Calculated properties

rhombohedral zirconium sulfide ZrS₂ in R3̄m, rhombohedral, -1% biaxial strain parallel to (0001) by r2SCAN+D3(BJ) => lattice parameter along the a axis 3.636 Å, cell length c 35.56 Å, volumetric mass density 3.801 g/cm³, average nearest-neighbor distance 2.555 Å, minimum distance from Zr to its nearest neighbors 2.555 Å, maximum first-shell Zr–neighbour separation r_max 2.555 Å [experiment: unstrained ZrS2 (phase not stated): density = 3.87 g/cm³ (hexagonal)]
CaCl2-type GeO₂ in Pnnm, orthorhombic, at 4.5 gigapascals by DFT (r2SCAN) => lattice parameter along the a axis 4.380 Å, b-axis lattice constant 4.377 Å, cell length c 2.862 Å, volumetric mass density 6.333 g/cm³, average nearest-neighbor distance 1.871 Å, Ge-site bond length averaged over the 6 nearest neighbours 1.877 Å [experiment: GeO2 (phase not stated) at ambient pressure: density = 4.228 g/cm³ (given as specific gravity)]
Ti2AlC in R3m by DFT (r2SCAN) => lattice parameter along the a axis 3.049 Å, cell length c 20.67 Å, volumetric mass density 4.035 g/cm³, average nearest-neighbor distance 2.297 Å [experiment: Ti2AlC (211 MAX phase, P63/mmc): density = 4.1 g/cm³]
monoclinic scandium gallium aluminum nitride ScGaAl₂N₄ in Pm, monoclinic by DFT (r2SCAN) => lattice parameter along the a axis 5.079 Å, b-axis lattice constant 3.223 Å, cell length c 5.665 Å, volumetric mass density 4.023 g/cm³, average nearest-neighbor distance 1.912 Å, interaxial angle β in the conventional cell 90.13 °
CsLiSe in P4/nmm by DFT (r2SCAN) => lattice parameter along the a axis 4.687 Å, cell length c 7.967 Å, volumetric mass density 4.152 g/cm³, average nearest-neighbor distance 2.991 Å, avg. distance from Li to its 4 NNs 2.690 Å
monoclinic CsKAg₂ZrS₄ in P2, monoclinic by DFT (r2SCAN) => lattice parameter along the a axis 6.130 Å, b-axis lattice constant 6.101 Å, cell length c 7.326 Å, volumetric mass density 3.948 g/cm³, average nearest-neighbor distance 2.698 Å, interaxial angle β in the conventional cell 111.2 °
rhombohedral Ga₂AlB₂As₅ in R3m, rhombohedral by DFT (r2SCAN) => lattice parameter along the a axis 3.765 Å, cell length c 46.64 Å, volumetric mass density 4.896 g/cm³, average nearest-neighbor distance 2.238 Å
LaInOSe2 in Aem2 by DFT (r2SCAN) => lattice parameter along the a axis 13.41 Å, b-axis lattice constant 5.832 Å, cell length c 5.928 Å, volumetric mass density 6.126 g/cm³, average nearest-neighbor distance 2.490 Å
orthorhombic Ge₇C in Amm2, orthorhombic by DFT (r2SCAN) => lattice parameter along the a axis 3.834 Å, b-axis lattice constant 7.666 Å, cell length c 10.87 Å, volumetric mass density 5.409 g/cm³, average nearest-neighbor distance 2.239 Å, minimum distance from C to its nearest neighbors 2.083 Å
trigonal MgHg₅Se₄Te₂ in P3m1, trigonal, +1% biaxial strain parallel to (0001) by DFT (r2SCAN) => lattice parameter along the a axis 4.487 Å, cell length c 21.61 Å, volumetric mass density 7.044 g/cm³, average nearest-neighbor distance 2.708 Å, minimum distance from Te to its nearest neighbors 2.799 Å, maximum first-shell Te–neighbour separation r_max 2.859 Å
monoclinic lithium yttrium chloride LiYCl₄ in C2/m, monoclinic, uniaxial strain ∥ [010]: -1% by HSE06+D3 => lattice parameter along the a axis 13.78 Å, b-axis lattice constant 3.873 Å, cell length c 6.625 Å, volumetric mass density 2.560 g/cm³, average nearest-neighbor distance 2.607 Å, minimum distance from Li to its nearest neighbors 2.584 Å
tetragonal strontium iridium cadmium silicide Sr₂Ir₂CdSi in P4mm, tetragonal by DFT (r2SCAN) => lattice parameter along the a axis 4.376 Å, cell length c 7.688 Å, volumetric mass density 7.899 g/cm³, average nearest-neighbor distance 2.703 Å, avg. distance from Cd to its 4 NNs 2.777 Å
tetragonal ordered Ga₀.₂Al₀.₈N in I4/m, tetragonal, uniaxial strain ∥ [001]: +0.5% by DFT (r2SCAN) => lattice parameter along the a axis 6.437 Å, cell length c 4.093 Å, volumetric mass density 4.850 g/cm³, average nearest-neighbor distance 2.009 Å, minimum distance from N to its nearest neighbors 2.000 Å, maximum first-shell N–neighbour separation r_max 2.078 Å
tetragonal beryllium zinc sulfide BeZnS₂ in P4̄m2, tetragonal, +1.5% biaxial strain parallel to (001) by DFT (r2SCAN) => lattice parameter along the a axis 3.664 Å, cell length c 5.111 Å, volumetric mass density 3.352 g/cm³, average nearest-neighbor distance 2.197 Å, minimum distance from Zn to its nearest neighbors 2.316 Å, maximum first-shell Zn–neighbour separation r_max 2.316 Å
Ga3GeCN3 in Pm, at 4.5 GPa by DFT (r2SCAN) => lattice parameter along the a axis 5.177 Å, b-axis lattice constant 3.171 Å, cell length c 5.490 Å, volumetric mass density 6.187 g/cm³, average nearest-neighbor distance 1.918 Å, minimum distance from N to its nearest neighbors 1.891 Å
L12 TaIr3 in Pm-3m, at 6 GPa by DFT (r2SCAN) => lattice parameter along the a axis 3.877 Å, volumetric mass density 21.59 g/cm³, average nearest-neighbor distance 2.741 Å, minimum distance from Ir to its nearest neighbors 2.741 Å, maximum first-shell Ir–neighbour separation r_max 2.741 Å, volume change -1.635 % [experiment: TaIr3 (Pm-3m) at ambient pressure: a = 3.889 Å (diffraction), density = 20.6 g/cm³ (approximate)]
Hf2N2S in P-3m1, +2.25% uniaxial strain along [0001] by DFT (r2SCAN) => lattice parameter along the a axis 3.552 Å, cell length c 6.544 Å, volumetric mass density 9.683 g/cm³, average nearest-neighbor distance 2.247 Å, minimum distance from S to its nearest neighbors 2.828 Å, maximum first-shell S–neighbour separation r_max 3.159 Å
monoclinic calcium antimonide CaSb₂ in P2₁/m, monoclinic by DFT-PBEsol => lattice parameter along the a axis 4.594 Å, b-axis lattice constant 4.236 Å, cell length c 8.665 Å, volumetric mass density 5.791 g/cm³, average nearest-neighbor distance 3.096 Å, interaxial angle β in the conventional cell 105.3 ° [experiment: a = 4.74, b = 4.18, c = 9.071 Å (monoclinic, 300 K, powder XRD, on the paper's own axes)]
triclinic iridium tin telluride IrSnTe₄ in P1̄, triclinic by DFT-PBEsol => lattice parameter along the a axis 4.078 Å, b-axis lattice constant 6.778 Å, cell length c 7.037 Å, volumetric mass density 8.372 g/cm³, average nearest-neighbor distance 2.706 Å, avg. distance from Sn to its 6 NNs 2.948 Å
tetragonal rubidium chloride RbCl₂ in I4/mmm, tetragonal by hybrid DFT (HSE06) => lattice parameter along the a axis 4.628 Å, cell length c 21.71 Å, volumetric mass density 2.234 g/cm³, average nearest-neighbor distance 2.746 Å
rock-salt ZrN in Fm-3m, -3% uniaxial strain along [111] by DFT (r2SCAN) => lattice parameter along the a axis 4.568 Å, volumetric mass density 7.339 g/cm³, average nearest-neighbor distance 2.284 Å, minimum distance from Zr to its nearest neighbors 2.284 Å, maximum first-shell Zr–neighbour separation r_max 2.284 Å, average strain perpendicular to the loading direction 0.897 % [experiment: unstrained ZrN (cubic, Fm-3m): a = 4.56 Å (298 K), density = 7.3 g/cm³ (293 K)]
Si3CGe2 in I-4m2, -2.4% uniaxial strain along [110] by DFT (r2SCAN) => lattice parameter along the a axis 3.592 Å, cell length c 15.71 Å, volumetric mass density 3.958 g/cm³, average nearest-neighbor distance 2.183 Å, minimum distance from C to its nearest neighbors 2.053 Å, maximum first-shell C–neighbour separation r_max 2.053 Å
trigonal In₂Ga₂S₃Se in P3m1, trigonal, at 4.5 gigapascals by HSE06+D3 => lattice parameter along the a axis 3.668 Å, cell length c 15.33 Å, volumetric mass density 5.059 g/cm³, average nearest-neighbor distance 2.422 Å, minimum distance from Ga to its nearest neighbors 2.339 Å, maximum first-shell Ga–neighbour separation r_max 2.418 Å
Na2HgSiS4 in I-42m, -1.5% uniaxial strain along [110] by hybrid DFT (HSE06) => lattice parameter along the a axis 5.498 Å, cell length c 12.82 Å, volumetric mass density 3.454 g/cm³, average nearest-neighbor distance 2.332 Å, minimum distance from Na to its nearest neighbors 2.718 Å, maximum first-shell Na–neighbour separation r_max 2.720 Å